crystal	symmetry	case	expt.	functional	result
rhombohedral PbSnTe2 (lead tin telluride)	R3m	at 300 K	Pb0.5Sn0.5Te (alloy, Fm-3m): thermal conductivity 0.77 W/(m K) (295 K, less the electrons' part)	r2SCAN+rVV10	phonon thermal conductivity along the a axis 1.1 W/(m·K); κ_ph ∥ b 1.1 W/(m·K); lattice thermal conductivity along [001] 0.67 W/(m·K)
Ca3PbH2	Cmcm	at 600 K	-	r²SCAN	phonon thermal conductivity along the a axis 1.0 W/(m·K); κ_ph ∥ b 0.88 W/(m·K); lattice thermal conductivity along [001] 1.5 W/(m·K)
TlLuSe2	R-3m	at 300 K	-	r2SCAN+rVV10	phonon thermal conductivity along the a axis 1.7 W/(m·K); κ_ph ∥ b 1.7 W/(m·K); lattice thermal conductivity along [001] 1.3 W/(m·K)
Mg3BeAl8O16	P63mc	at 300 K	-	r²SCAN	lattice thermal conductivity κ_L 23 W/(m·K); κ_L (isotopically pure) 24 W/(m·K); lattice thermal conductivity of a polycrystal with 100 nm grains 12 W/(m·K); thermal diffusivity due to phonons 7.9 mm²/s; heat capacity at constant volume (C_v) 2.92 MJ/(m³ K); heat-capacity-weighted phonon–phonon linewidth in per cent of frequency 0.68